Formula	Symmetry	Case	Method	Remark	Result	expt.
Al3AsSb2	Imm2	at the lattice parameters of Ga3AsSb2	HSEsol	-	theoretical min. direct gap 1.742 eV	-
BaTi2SnO6	P4/mmm	-	r²SCAN	doubtful	directionally averaged hole effective mass (harmonic mean) 1.478 m₀	-
HfZr2CN2	I4mm	-	MACE-MPA-0 (machine-learned potential)	-	VRH shear modulus G 165.0 GPa; E_VRH 408.9 GPa; stiffness matrix element C11 472.1 GPa; stiffness matrix element C12 169.0 GPa; stiffness matrix element C13 134.2 GPa; stiffness matrix element C33 533.4 GPa	-
CdZnTe2	P63mc	-	MACE-MPA-0+D3(BJ) (machine-learned potential)	-	formation energy per atom -0.4 eV/atom	-
AgPb4O4Cl	-	2D sheet, -0.5% in-plane biaxial strain	HSE06	-	theoretical min. direct gap 3.861 eV	-
NiAs-type MoN	P63/mmc	-	vdW-DF2	-	density of electronic states g(E) within roughly 0.2 eV on either side of the Fermi level 0.473 states/eV per atom	-
K2Te3	Pnma	-	PBE+D3(BJ)	-	mean atomic volume 36 Å³ per atom	volume 37.70 Å³/atom (diffraction)
WMoN2	P3m1	P3m1 chemical order, 12% hetero-pairs	r²SCAN	-	mean atomic volume 10 Å³ per atom	-